DFT results

crystal & symmetry & case & functional & remark & result & expt. \\
\hline
Ta$_{3}$C$_{2}$ & P4/mbm, no. 127 & - & PET-OMat-S (machine-learned potential) & - & bulk modulus B 267 GPa & - \\
TaMoAu$_{2}$ & Cmmm, no. 65 & - & PET-OMAD-S (machine-learned potential) & - & formation enthalpy 0.03 eV per atom & - \\
RuRh$_{3}$ & P4/mmm, no. 123 & - & DFT-PBEsol & - & lowest q = 0 optical phonon frequency ν$_{opt}$ (minus sign if imaginary) 147.0 cm^-1; 300 K lattice-scattering resistivity in the basal plane 6.665 uOhm cm; phonon-limited electrical resistivity ρ$_{c}$ at 300 K 7.537 uOhm cm; dimensionless electron–phonon coupling λ$_{el}$-ph 0.466; conduction-electron mean free path at 300 K 6.229 nm & - \\
ZrSn2Se4Te2 & P3m1 & - & r2SCAN+D3(BJ) & - & unit cell dimension a 3.887 angstrom; c 19.21 angstrom; calculated density 5.944 g/cm^3; mean nearest-neighbour distance 2.760 angstrom; d$_{min}$(Se–first shell) 2.685 angstrom; longest Se bond length in the first coordination shell 2.733 angstrom & - \\
RbGaPH & P6$_{3}$mc, no. 186 & cell parameters taken from RbAlPH & r2SCAN+D3(BJ) & - & average high-frequency dielectric constant 5.817; zero-frequency electronic refractive index (directional average) 2.412; signed birefringence (n$_{ε}$ − n$_{ω}$) -0.496 & - \\
MgCdHgCuO4 & Cm & - & PBEsol+DMFT & - & maximum dynamically screened moment of a d shell in the paramagnetic state 0.867 Bohr magnetons; largest unscreened (instantaneous) d-shell local moment 0.947 Bohr magnetons & - \\
nitratine (nitrate of soda) & - & - & DFT-HSE06 & - & formation enthalpy -0.93 eV per atom & formation enthalpy = -467.9 kJ/mol (298 K) \\
Co$_{2}$PdSn$_{4}$ & R-3m, no. 166 & under biaxial strain of +2.25% in the (0001) plane, other dimensions fixed & DFT-r2SCAN & - & mean nearest-neighbour distance 2.646 angstrom; d$_{min}$(Pd–first shell) 2.690 angstrom; longest Pd bond length in the first coordination shell 2.809 angstrom & - \\
Cu$_{8}$Se$_{3}$O & F-43m, no. 216 & - & DFT-PBEsol & - & volume 20.0 A^3/atom & - \\
WMo$_{2}$Cr & Imm2, no. 44 & - & MACE-MPA-0 (machine-learned potential) & - & volume 14.8 A^3/atom & - \\
damiaoite (PtIn$_{2}$) & - & (111) in-plane biaxial strain of -2.4% & DFT-HSE06 & - & volume 21.4 A^3/atom & unstrained PtIn2 (Fm-3m): volume = 21.48 Å³/atom (diffraction) \\
SrTiSi$_{2}$O$_{7}$ & Cmcm, no. 63 & +1.5% [001] uniaxial strain & DFT-r2SCAN & - & total (electronic + ionic) dielectric constant 9.8 & - \\
Pb$_{3}$Sn$_{3}$SeS$_{5}$ & Cm, no. 8 & (100) in-plane biaxial strain of +0.75% & DFT-HSE06 & - & lowest q = 0 optical phonon frequency ν$_{opt}$ (minus sign if imaginary) 39.45 cm^-1 & - \\
PbSnSe2 & P4/mmm & +1.6% biaxial strain in the (001) plane & DFT-r2SCAN & - & unit cell dimension a 4.386 angstrom; c 6.080 angstrom; calculated density 6.869 g/cm^3; mean nearest-neighbour distance 3.040 angstrom; d$_{min}$(Pb–first shell) 3.040 angstrom; longest Pb bond length in the first coordination shell 3.102 angstrom & - \\
TiMoRu & P4/nmm, no. 129 & - & DFT-r2SCAN & - & calculated density 9.085 g/cm^3; mean nearest-neighbour distance 2.606 angstrom; unit cell dimension a 3.094 angstrom; c 9.352 angstrom; mean Ti-site bond distance (CN = 14) 2.862 angstrom & - \\
CsBiSeTe & R3m, no. 160 & - & HSEsol & - & calculated bandgap energy 1.63 eV & - \\
LaNiSiN & P4/nmm & - & DFT-HSE06 & - & near-Fermi-level density of states (DOS, window half-width ≈ 0.2 eV) 0.364 states/eV per atom & - \\
BaLaZr$_{2}$O$_{5}$ & P4/mmm, no. 123 & - & MACE-MPA-0 (machine-learned potential) & - & single-crystal elastic constant C44 40.47 GPa; isotropic Poisson ratio (VRH) 0.315; v$_{L}$ (polycrystal) 5.668 km s⁻¹; transverse sound velocity v$_{t}$ of the polycrystalline aggregate 2.946 km s⁻¹; Debye temperature derived from elastic moduli 391.4 K & - \\
TiAgF$_{6}$ & P-1, no. 2 & (001) in-plane biaxial strain of +1% & DFT (LDA) & - & net magnetization 0.12 μ_B/atom & - \\
Rb$_{2}$K$_{2}$BeAsP & R3m, no. 160 & -3% axial strain along [11-20] at fixed cross-section & DFT-r2SCAN & - & mean nearest-neighbour distance 2.809 angstrom; d$_{min}$(P–first shell) 1.975 angstrom; longest P bond length in the first coordination shell 1.975 angstrom & - \\
Cs$_{2}$BiOF$_{5}$ & I4mm, no. 107 & cell parameters taken from Cs$_{2}$VOF$_{5}$ & DFT-HSE06 & - & calculated minimum direct energy gap 3.497 eV & - \\
InGaN2 & P-4m2 & at 5 GPa & PBEsol on HSE06 bands + spin-orbit coupling & - & 300 K electron mobility averaged over x, y and z 2845 cm²/(V s); electron mobility in the ab plane at 300 K 2944 cm²/(V s); electron mobility μ$_{e}$ in the c direction at 300 K 2648 cm²/(V s); μ$_{p}$ at 300 K (isotropic average) 132.7 cm²/(V s); μ$_{h}$,ab (300 K) 140.9 cm²/(V s); out-of-plane (c-axis) hole mobility at 300 K 116.3 cm²/(V s) & - \\
Ca2AlGaTa2O10 & C2 & - & r2SCAN+D3(BJ) & doubtful: it includes the strain energy of another functional's geometry & formation enthalpy -3.15 eV per atom & - \\
Li2Tl2STe3 & C2 & -1% biaxial strain in the (001) plane & GW (G0W0@r2SCAN) & - & calculated minimum direct energy gap 1.542 eV & - \\